Simulation summary

- AuAg2Sn (P4/mmm), Mg substituting for Ag, 1 in 16: r²SCAN near-Fermi-level density of states (DOS, window half-width ≈ 0.4 eV) 0.285 states/eV per atom
- Fe3Si (Fm-3m): HSE06 near-Fermi-level density of states (DOS, window half-width ≈ 0.4 eV) 0.586 states/eV per atom, spin polarization ratio near the Fermi energy -61.05 %, maximum spin magnetic moment on a single atom 2.889 μ_B; vs observed: ordered moment 1.35 μB (DO3 ordered, for Fe, polarized neutron diffraction)
- GaMg₂Rh (P6₃/mmc): PBEsol near-Fermi-level density of states (DOS, window half-width ≈ 0.4 eV) 0.519 states/eV per atom
- AuGeP₂ (I4̄2d), V(P)⁰ center, 32-atom cell: WC near-Fermi-level density of states (DOS, window half-width ≈ 0.4 eV) 0.419 states/eV per atom
- Ca2Au3InGa4 (P-4m2), Tl substituting for In, 1 in 4: v2-sregTM near-Fermi-level density of states (DOS, window half-width ≈ 0.4 eV) 0.382 states/eV per atom
- Sn3Si5C6Ge2 (R3m), N substituting for C (site 3 of 6), 5.56% N: v2-sregTM (remark: doubtful: the cells may differ in a second way, such as a distortion that only some of them made, so their differences needn't come from the stated change) near-Fermi-level density of states (DOS, window half-width ≈ 0.4 eV) 0.149 states/eV per atom
- PtSrZn (P4/nmm), V(Sr)⁰ center, 24-atom cell: LDA near-Fermi-level density of states (DOS, window half-width ≈ 0.4 eV) 0.345 states/eV per atom
- AgB₄Ni₇ (Imma), middle pair: PBEsol near-Fermi-level density of states (DOS, window half-width ≈ 0.4 eV) 0.592 states/eV per atom, pair interaction energy E_int (negative values indicate attraction) -0.184 eV
- HfZr2TiSi8 (Amm2), Ta substituting for Zr, 16.7% Ta: r²SCAN near-Fermi-level density of states (DOS, window half-width ≈ 0.4 eV) 0.291 states/eV per atom
- CaYZn10 (Pmmm), Li substituting for Zn (site 2 of 5), 1 in 20: MS-B86bl near-Fermi-level density of states (DOS, window half-width ≈ 0.4 eV) 0.319 states/eV per atom
- TaV2W2Si10 (I4/mmm), Ge substituting for Si (next to 5 Si, 4 V and 1 W), 10% Ge: r²SCAN near-Fermi-level density of states (DOS, window half-width ≈ 0.4 eV) 0.264 states/eV per atom
- AuInLu (P31m), Ga(Au) center (next to 3 In and 6 Lu), 1 in 9: HSE06 near-Fermi-level density of states (DOS, window half-width ≈ 0.4 eV) 0.293 states/eV per atom
- AgP₂S₆V, P(S)⁰ center (site 2 of 3) in a sheet, 20-atom cell: PBEsol (remark: not the ground state) near-Fermi-level density of states (DOS, window half-width ≈ 0.4 eV) 0.340 states/eV per atom, spin polarization ratio near the Fermi energy 10.65 %, total spin moment per cell 2.729 μ_B, maximum spin magnetic moment on a single atom 1.432 μ_B
- Nb7Au (P4/mmm): rev-vdW-DF2 near-Fermi-level density of states (DOS, window half-width ≈ 0.4 eV) 0.904 states/eV per atom
- Sc2HfB6 (P6/mmm): HISS near-Fermi-level density of states (DOS, window half-width ≈ 0.4 eV) 0.192 states/eV per atom
- Y3NiIn3Si2 (P31m), neutral Y-on-In antisite, 27-atom cell: r²SCAN+SOC near-Fermi-level density of states (DOS, window half-width ≈ 0.4 eV) 0.460 states/eV per atom
- ordered Ta₀.₃₇₅Nb₀.₆₂₅P (Cm), V(Nb)⁰ center (site 2 of 5), 32-atom cell: PBEsol near-Fermi-level density of states (DOS, window half-width ≈ 0.4 eV) 0.398 states/eV per atom
- TaPd (P4/mmm), neutral Pd vacancy, 32-atom cell: r²SCAN near-Fermi-level density of states (DOS, window half-width ≈ 0.4 eV) 0.713 states/eV per atom
- BaGe₆ (P2₁/m): PBEsol near-Fermi-level density of states (DOS, window half-width ≈ 0.4 eV) 0.315 states/eV per atom
- Ba₃InO₉Sb₂ (P3̄m1), Cs(Ba) center (site 1 of 2), 16.7% Cs: MS-PBEl near-Fermi-level density of states (DOS, window half-width ≈ 0.4 eV) 0.035 states/eV per atom
- CaIrGa6 (P4/mmm): SCAN+rVV10 near-Fermi-level density of states (DOS, window half-width ≈ 0.4 eV) 0.320 states/eV per atom
- Ag₇Al (C2/m), V(Ag)⁰ center (next to 12 Ag), 32-atom cell: PBEsol near-Fermi-level density of states (DOS, window half-width ≈ 0.4 eV) 0.292 states/eV per atom
- LaRhZn₁₁ (P1̄), V(Zn)⁰ center (next to 2 La, 1 Rh and 9 Zn), 26-atom cell: HSE06 near-Fermi-level density of states (DOS, window half-width ≈ 0.4 eV) 0.331 states/eV per atom
- Hf2MnPd9 (P4/mmm): HSE06 near-Fermi-level density of states (DOS, window half-width ≈ 0.4 eV) 0.258 states/eV per atom, spin polarization ratio near the Fermi energy -2.60 %, maximum spin magnetic moment on a single atom 4.533 μ_B